First-principles data

- La5Sb4I in Immm, (010) surface: r2SCAN+rVV10 E_surf 0.6 J/m²
- Ba7CdAl16O32 in P1, no spin: r2SCAN0 ρ 4.11 g/cm³
- orthorhombic Pt3Ba2 in Cmce: r2SCAN G 26 GPa, modulus of elasticity 70 GPa
- monoclinic CoAg2O5 in C2/c: r2SCAN G 40 GPa, modulus of elasticity 108 GPa
- triclinic AlBi15O24 in P1: r2SCANh computed Eg (with SOC) 3.18 eV, ρ 8.14 g/cm³, decomposition energy (negative if stable) 39 meV per atom
- monoclinic ordered PbZr0.625Ti0.375O3 in Pm, scandium substituting for zirconium (Sc_Zr): r2SCAN, against HSE06's band edges acceptor ionization energy ΔEA from the valence band edge 0.34 eV, trap depth of the deepest defect level, relative to the nearest band edge 0.34 eV, photon energy ħω_max at the maximum of the defect emission band 2.37 eV, classical barrier for nonradiative carrier capture 1.54 eV
- monoclinic BiAsTe3 in P21/m: r2SCAN+rVV10 net magnetic moment μ 0.0 Bohr magnetons per atom
- rhombohedral Fe3Y in R-3m: r2SCAN net magnetic moment μ 1.6 Bohr magnetons per atom; vs experiment: saturation moment per atom 1.33 μB (2 K, SQUID magnetometry)
- tetragonal Ga3Co2Fe in P4/mmm: r2SCAN maximum on-site magnetic moment 2.36 μ_B, magnetization 0.00 T, magnitude of the spin polarisation of the Fermi-level density of states 0.00 %, energy gain of the FM state over the most stable alternative spin configuration -26 meV per magnetic atom
- Sr16Cu7NiO28 in P1: r2SCAN+U (remark: the magnetic order is undecided) net magnetic moment μ 0.0 Bohr magnetons per atom
- orthorhombic Ag3Pd3Sc2 in Pmmm: r2SCAN G 19 GPa, modulus of elasticity 54 GPa
- monoclinic Al31Ge16SbS16 in P2: r2SCANh computed energy band gap 1.4 eV